Simulation summary

hexagonal Sc4AgPb [P-6m2]; GGA-PBEsol; volume: 21.9 A^3/atom
monoclinic Ni3Cu5 [P2/m], +0.75% biaxial strain in the (010) plane; SevenNet-0 (machine-learned potential); volume: 11.5 A^3/atom
trigonal ZrSiC2 [P3m1]; GGA-PBEsol; volume: 13.1 A^3/atom
tetragonal CsTiICl2 [P4/mmm], -1.5% uniaxial strain along [100]; GGA-PBEsol; volume: 29.1 A^3/atom
monoclinic Ta2Nb4AsP5 [Cm]; GGA-PBEsol; volume: 15.8 A^3/atom
monoclinic In2Ga5N2Sb5 [Cm]; PBE+D4; volume: 22.1 A^3/atom
monoclinic TiRu2IrO8 [P2/m], +1.6% uniaxial strain along [100]; GGA-PBE; volume: 10.8 A^3/atom
tetragonal SrZnOsO4 [I4mm], at 3 GPa; PET-OMat-S (machine-learned potential); volume: 13.1 A^3/atom
hexagonal tungsten(VI) oxide [P6/mmm], +0.8% uniaxial strain along [0001]; GGA-PBEsol; volume: 15.2 A^3/atom [expt.: unstrained WO3 (P6/mmm): volume = 14.99 Å³/atom (diffraction)]
tetragonal LiLaRu2O6 [P4/mmm]; SevenNet-l3i5 (machine-learned potential); volume: 12.3 A^3/atom
loellingite iron diarsenide; LAK; volume: 15.6 A^3/atom [expt.: volume = 15.19 Å³/atom (diffraction)]
WMoAl10 [P312], -2% biaxial strain in the (0001) plane; MACE-MPA-0 (machine-learned potential); volume: 14.7 A^3/atom
trigonal ordered AlP0.25As0.375Sb0.375 [P3m1], +2.4% uniaxial strain along [0001]; PET-MAD-S 1.6 (machine-learned potential); volume: 25.0 A^3/atom
BaTeSe [Fmmm], +0.5% biaxial strain in the (010) plane; PET-OMat-S (machine-learned potential); volume: 36.8 A^3/atom
trigonal lithium hexafluorozirconate [P-31m], -0.5% biaxial strain in the (0001) plane; SCAN; volume: 10.8 A^3/atom [expt.: unstrained Li2ZrF6 (P-31m): volume = 11.12 Å³/atom (diffraction)]
NbCo [Pm-3m]; DFT-LDA; volume: 13.5 A^3/atom
tetragonal zinc selenide [P4/nmm], +3% biaxial strain in the (001) plane; r2SCAN+D3(BJ); volume: 22.3 A^3/atom [expt.: unstrained ZnSe (F-43m): volume = 22.55 Å³/atom (diffraction)]
orthorhombic Cs4GaVAs4 [I222]; GGA-PBEsol; volume: 34.8 A^3/atom
Au3PdCu4Sn4 [Amm2]; rSCAN; volume: 17.7 A^3/atom
rhombohedral ordered MgSn0.5Ge0.5O3 [R3], -0.8% uniaxial strain along [1-100]; rigid-ion Morse (force field); volume: 10.6 A^3/atom
BaSrZr2O6 [Pmm2]; SevenNet-0 (machine-learned potential); volume: 15.1 A^3/atom
diamond-cubic germanium; r²SCAN; volume: 22.9 A^3/atom [expt.: volume = 22.64 Å³/atom (298 K, diffraction)]
tetragonal In2BiSe4 [P4/nnc]; GGA-PBEsol; volume: 29.6 A^3/atom
monoclinic MgCdZnO3 [P21], -3% biaxial strain in the (001) plane; r²SCAN; volume: 12.8 A^3/atom